First-principles data

Calculations on Bi substituting for Ge (site 4 of 6) in Ge6Si (space group C2/m) (1 in 36) with DFT-LDA (remark: doubtful: it includes the strain energy of another functional's geometry) yield a substitution energy of 1.36 eV. Calculations on a neutral Li interstitial (Li_i) in thorium hafnium oxide ThHf2O6 (space group P-31m) (27-atom cell) with r2SCAN+D3(BJ)-ATM yield a calculated width of the largest electronic gap close to E_F of 5.095 eV and a calculated E_LUMO − E_HOMO of 0.000 eV. When LiI (P63mc) is measured, the optical gap is 6.12 eV (film, exciton spectrum). With hybrid DFT (HSE06), we obtain for the (10-10) surface of LiI (space group P63mc) (15.8 Å film) a calculated energy gap of 5.35 eV. With LDA (VWN), we obtain for a 2D sheet of zirconium tin telluride ZrSnTe4 (space group P2/m) (2 layers) a density of states within about 0.2 eV of the Fermi energy of 0.393 states/eV per atom. With DFT (PBE), we obtain for the (0001) surface plane of tin germanide SnGe (space group R-3m) (14.4 Å film, hydrogen-capped) an E_surf with the bulk solid and H2 molecules as reference states of 0.422 J/m². With PET-OMat-S+D3(BJ) (machine-learned potential), we obtain for a 2D sheet of Sn3SSe5 (space group P31m) (1 layer) a ΔE_f of -0.31 eV atom⁻¹. With DFT (PBEsol), we obtain for a (101)-oriented film of NiFe intermetallic (about 10 Å thick ({111} on the underlying cubic axes), with Ru for the outermost Fe) a workfunction of 5.33 eV. Calculations on TaCo2 intermetallic (space group Fd-3m) with r2SCAN+rVV10 yield a density of states within about 0.4 eV of the Fermi energy of 0.998 states/eV per atom, a spin polarization ratio near the Fermi energy of 1.57 % and a maximum site-projected spin moment of 1.396 μ_B. Calculations on AlIn2PAs2 (space group P3m1) with DFT (PBE) yield an a-axis length of 4.212 Å and a lattice constant c of 10.32 Å. Calculations on the (11-20) surface plane of TlIn intermetallic (space group R-3m) (10.4 Å film) with DFT (r2SCAN) yield a density of states within about 0.2 eV of the Fermi energy of 0.601 states/eV per atom. With rev-vdW-DF2, we obtain for a neutral S vacancy (site 3 of 6) in TaWMoS6 (space group Cm) (27-atom cell) (remark: doubtful) a density of states within about 0.4 eV of the Fermi energy of 0.336 states/eV per atom. Calculations on a (110)-oriented film of gallium phosphide (about 12 Å thick, with Sb for the outermost P) with HSE06@PBE yield a calculated E_g^dir of 1.174 eV. With DFT-LDA, we obtain for SnHf2GeO8 (space group Pm) an average electron effective mass of 0.47 mₑ. In experiments on Mg0.5Zn0.5O (alloy), the band gap is 4.5 eV (film). With hybrid DFT (HSE06), we obtain for the (11-20) surface of MgZnO2 (space group R3m) (8.1 Å film) a calculated energy gap of 3.56 eV. With HSE06@PBE, we obtain for a (001)-oriented film of tellurium dioxide (about 9 Å thick, with Si for the outermost Te) a calculated E_g^dir of 4.980 eV. With PBE+D3(BJ), we obtain for a sheet of Janus PtSSe (space group P3m1) (2 layers) a cleavage energy E_cl of 0.71 J/m². With DFT (r2SCAN), we obtain for the (100) surface plane of calcium nickel phosphide CaNi2P2 (space group I4/mmm) (5.8 Å film) a density of states within about 0.2 eV of the Fermi energy of 0.433 states/eV per atom. Calculations on 4H-germanium (0001) (space group P63/mmc) (6.7 Å film, hydrogen-capped) with DFT (PBE) yield a z_max − z_min of the non-H nuclei in the slab of 4.040 Å and a shortest distance between non-H atoms of 2.469 Å. With GLLB-SC, we obtain for Cd3S2Se (11-20) (space group P3m1) (4.3 Å film) a calculated E_g^dir of 3.632 eV. Calculations on a neutral Zn vacancy defect (v_Zn) in magnesium zinc oxide MgZn2O3 (space group I-4m2) (30-atom cell, from the pure elements) with DFT-LDA (remark: doubtful: it includes the strain energy of another functional's geometry) yield a formation energy E_f of 6.14 eV. Calculations on a neutral Sb vacancy in NaBeSb (space group P63/mmc) (under -1.6% of biaxial strain in the (0001) plane, 24-atom cell, from the pure elements) with MACE-MPA-0 (machine-learned potential) yield a formation energy E_f of 3.78 eV. With DFT-LDA, we obtain for the cobalt nickel silicide CoNi4Si10 (space group Immm) (remark: doubtful: it includes the strain energy of another functional's geometry) a ΔE_f of -0.50 eV atom⁻¹. Calculations on a 2D sheet of FeMgClBr3 with LAK yield an ionization potential of 5.60 eV. Calculations on the magnesium silver copper antimonide Mg2AgCuSb2 (space group R3m) with DFT (PBE) yield a density of states within about 0.4 eV of the Fermi energy of 0.168 states/eV per atom. With MACE-MPA-0 (machine-learned potential), we obtain for Ga3AlZnCdO8 (space group R3m) a ΔE_f of -2.05 eV atom⁻¹. Calculations on a neutral Sb interstitial in InGaAlSb3 (space group Cm) (36-atom cell) with DFT-LDA (remark: doubtful) yield a net spin magnetization integrated over the cell of 0.000 μ_B and a maximum site-projected spin moment of 0.000 μ_B. Calculations on P incorporated on the Se sublattice (P_Se) in MoWSe2Te2 (space group P-6m2) (12.5% P) with rev-vdW-DF2 yield an a-axis length of 3.413 Å, a lattice constant c of 13.40 Å, a mean dopant-site bond length (CN = 3) of 2.447 Å and a relative change in mean atomic volume of -1.516 %. Calculations on a 2D sheet of Sb2Se2Te (space group R3m) (2 layers) with HSE06@PBE (remark: doubtful) yield an ionization potential of 5.49 eV. With r2SCAN+D3(BJ), we obtain for the tantalum molybdenum sulfide TaMoS4 (space group C2/m) a V/N of 18.7 A^3/atom. Calculations on GaInNAs (space group P3m1) with DFT (PBEsol) yield an a-axis length of 3.716 Å and a lattice constant c of 12.63 Å. Calculations on V2Ti2SiGe3 (space group Fmm2) with DFT (PBEsol) yield a V/N of 14.5 A^3/atom. With DFT (PBEsol), we obtain for a (100)-oriented film of MgPb intermetallic (about 11 Å thick (on the ordered crystal's own axes), with Li for the outermost Mg) a ⟨d_NN⟩ of 3.047 Å, a thickness between the outermost atoms of 7.821 Å and a separation between a replacement atom and the closest atom in the rest of the thin film of 3.029 Å.